{"compound": "intermetallic ScLa₂Y", "space_group": "I-4m2, no. 119", "method": "r2SCAN meta-GGA", "theoretical VBM–CBM gap [eV]": 0.00}
{"compound": "ScTaP2", "space_group": "P4/mmm", "method": "r2SCAN+SOC", "ΔEf [eV atom⁻¹]": -1.11}
{"compound": "HfAsSb", "space_group": "P4/nmm, no. 129", "method": "r2SCAN meta-GGA", "lowest ω_opt(Γ) (< 0 if imaginary) [1/cm]": 50.39}
{"compound": "Na8SeS3", "space_group": "Pm-3m", "method": "PET-OMat-S (machine-learned potential)", "ΔEf [eV atom⁻¹]": -1.08}
{"compound": "intermetallic TiPdAu", "space_group": "I4mm, no. 107", "method": "r2SCAN meta-GGA", "density of states within about 0.2 eV of the Fermi energy [states/eV per atom]": 0.461, "mean carrier speed at the Fermi energy [10⁵ m/s]": 4.081}
{"compound": "ordered Sr₁.₅Ca₀.₅Zn", "space_group": "P4/mmm, no. 123", "method": "r2SCAN+D4", "theoretical VBM–CBM gap [eV]": 0.00}
{"compound": "ordered In₀.₇₅Al₀.₂₅P₀.₅As₀.₅", "space_group": "P3m1, no. 156", "system": "uniaxial strain ∥ [1-100]: -4.5%, transverse dimensions constant", "method": "HSE06 hybrid DFT", "lowest ω_opt(Γ) (< 0 if imaginary) [1/cm]": 36.63}
{"compound": "yttrium scandium indium nitride (YScIn₂N₄)", "space_group": "P2/m, no. 10", "system": "+1.2% equibiaxial strain in (001)", "method": "PET-OMat-S+D3(BJ) (machine-learned potential)", "strain-induced change in total energy [meV/atom]": 4.159, "direction-averaged in-plane stress σip (positive for tension) [GPa]": 4.280}
{"compound": "hafnium sulfide (HfS)", "space_group": "I4₁md, no. 109", "system": "-3% equibiaxial strain in (001)", "method": "HSE06 hybrid DFT", "strain-induced change in total energy [meV/atom]": 34.12, "direction-averaged in-plane stress σip (positive for tension) [GPa]": -11.11}
{"compound": "KRbMg₃GeP₄", "space_group": "P2, no. 3", "system": "[001] axis strained uniaxially by +2.4%", "method": "r2SCAN meta-GGA", "lowest ω_opt(Γ) (< 0 if imaginary) [1/cm]": 48.97}
{"compound": "magnesium zinc oxide (MgZn₂O₃)", "space_group": "P3m1, no. 156", "system": "+1.5% equibiaxial strain in (0001)", "experiment": "MgZn2O3 (alloy, P63mc): band gap = 3.99 eV (film, optical transmission)", "method": "HSE06 hybrid DFT", "theoretical VBM–CBM gap [eV]": 2.94}
{"compound": "InGa2Al3As4Sb2", "space_group": "Cm", "system": "-3% uniaxial strain along [100]", "method": "HISS", "theoretical min. direct gap [eV]": 1.118, "strain-induced change in total energy [meV/atom]": 7.733, "stress along the uniaxial loading direction (positive for tension) [GPa]": -3.230}
{"compound": "LaPtGe2Al", "space_group": "I4mm", "method": "GGA-PBEsol", "average volume per atom [A^3/atom]": 19.7}
{"compound": "RbZnP", "space_group": "P-6m2", "method": "PET-OMat-S (machine-learned potential)", "G_VRH [GPa]": 21.90, "VRH-averaged elastic modulus E [GPa]": 54.27, "elastic stiffness coefficient c11 [GPa]": 100.4, "elastic stiffness coefficient c12 [GPa]": 30.27, "elastic stiffness coefficient c13 [GPa]": 7.50, "elastic stiffness coefficient c33 [GPa]": 48.83}
{"compound": "SrZrAs₂O₈", "space_group": "C2/m, no. 12", "method": "GGA-PBEsol", "remark": "doubtful", "hole conductivity effective mass (directional harmonic mean) [m_0]": 4.244}
{"compound": "gold lead arsenide (AuPbAs)", "space_group": "R3m, no. 160", "method": "GGA-PBEsol", "lowest ω_opt(Γ) (< 0 if imaginary) [1/cm]": 41.62}
{"compound": "vanadium chloride (VCl₂)", "space_group": "C2/m, no. 12", "method": "HISS", "theoretical VBM–CBM gap [eV]": 5.43}
{"compound": "ordered W₀.₅Mo₀.₅Pt", "space_group": "P4/mmm, no. 123", "method": "DFT-LDA", "ΔEf [eV atom⁻¹]": -0.26}
{"compound": "strontium palladium aluminum germanide (Sr₃PdAl₃Ge₂)", "space_group": "P-62m, no. 189", "method": "DFT-LDA", "remark": "doubtful", "density of states within about 0.2 eV of the Fermi energy [states/eV per atom]": 0.407}
{"compound": "Ru", "space_group": "Cmcm, no. 63", "experiment": "Ru (P63/mmc): volume = 13.55 Å³/atom (diffraction)", "method": "HSE06 hybrid DFT", "average volume per atom [A^3/atom]": 13.2}
{"compound": "intermetallic Mg₄RhZn", "space_group": "P4/mmm, no. 123", "method": "HSE06 hybrid DFT", "density of states within about 0.2 eV of the Fermi energy [states/eV per atom]": 0.281}
{"compound": "intermetallic Sc₂TiZn₃", "space_group": "Cmmm, no. 65", "method": "HSE03", "theoretical VBM–CBM gap [eV]": 0.00}
{"compound": "intermetallic MgNi₃Ag₂", "space_group": "P-3m1, no. 164", "method": "PET-OMat-S (machine-learned potential)", "lowest ω_opt(Γ) (< 0 if imaginary) [1/cm]": 90.45}
{"compound": "ScAgSSe", "space_group": "Cm", "system": "-3% biaxial strain in the (010) plane", "method": "DFT-LDA", "theoretical min. direct gap [eV]": 1.290}